Computed values

Formula  Symmetry  Case  Method  Result  observed
Ba3Lu4O9  R3  -  r2SCAN  ΔE_f -3.49 eV atom⁻¹  -
Ce2Co15Ga2  R-3m  (01-11) surface  r2SCAN  surface formation energy 1.97 J/m^2  -
NaNbO3  R3c  -  HSEsol  ΔE_f -2.65 eV atom⁻¹  NaNbO3 (Pbcm): formation enthalpy -1315.9 kJ/mol (298 K)
alumotantite (aluminum tantalate)  -  atoms: as cut  G0W0@r2SCAN  computed G₀W₀ quasiparticle band gap 5.54 eV  -
LaRuSi2  P21/m  neutral lanthanum monovacancy, La-rich  r2SCAN  ΔE_f 4.48 eV  -
Ti2CuSb3  P-4m2  -  r2SCAN  volume per atom 19.9 A^3/atom  volume 22.18 Å³/atom (diffraction)
TiPtSi  Pnma  neutral platinum monovacancy, Pt-rich  r2SCAN  ΔE_f 2.95 eV  -
Sr2InNbO6  I4/m  -  r2SCAN  computed direct band gap 4.31 eV  -
spinel cobalt(II,III) oxide  -  -  r2SCAN  total magnetic moment per atom 0.00 Bohr magnetons per atom  -
monoclinic aluminum niobate  C2/m  (001)-oriented surface  r2SCAN  electron affinity χ from a semilocal functional 3.54 eV; ionization potential (semilocal DFT) 7.58 eV  -
chromium(III) oxychloride (CrOCl)  Pmmn  -  r2SCAN+rVV10  incompressibility 50 GPa  bulk modulus 29 GPa (orthorhombic FeOCl-type layered ambient phase, single crystal, single-crystal x-ray diffraction in diamond anvil cell)
InGa3Sb4  P-43m  -  the study of doping limits (r2SCAN+rVV10, against HSE06's band edges)  n-type doping limit below the conduction band minimum -0.45 eV; p-type dopability limit above the valence band edge -0.75 eV  -
Sc2V2O7  C2/m  -  r2SCAN+U+rVV10  incompressibility 153 GPa  -
Li4OCl2  I4/mmm  (001)-oriented surface  r2SCAN  surface formation energy 0.22 J/m^2  -
Ba3SrZr4O12  I4/mmm  -  HSE06  computed E_g (with SOC) 4.71 eV  -
B20 cobalt monosilicide  P213  (210)-oriented surface, no spin  r2SCAN  surface formation energy 2.29 J/m^2  -
Mg4Al6O12S  I-43m  (211)-oriented surface  r2SCAN  surface formation energy 1.71 J/m^2  -
Sc4GeTe4  C2/m  -  r2SCAN+rVV10  modulus of rigidity 36 GPa; Young's modulus of elasticity 87 GPa  -
La4Pd3SnSb8  P-42m  no spin  r2SCAN+rVV10  volume per atom 25.9 A^3/atom  -
ZrTaC2  R-3m  (10-14)-oriented surface  r2SCAN  r²SCAN adsorption energy E_ads of molecularly adsorbed NH3 -0.85 eV  -
Sn15VTe16  Im-3m  -  HSE06  computed E_gap 0.00 eV  -
ZrAgCd  P63/mmc  -  r2SCAN  ΔE_f -0.07 eV atom⁻¹  -
24R-silicon carbide  -  -  G0W0@r2SCAN  computed G₀W₀ quasiparticle band gap 2.96 eV  band gap 2.73 eV (24-layer polytype, optical)
Ta3B2  P4/mbm  helium in an interstitial position  r2SCAN  interstitial helium binding energy -4.97 eV; effective volume of one added helium atom 4.6 Å^3; change in total cell magnetisation on addition of one helium atom 0.00 μB  -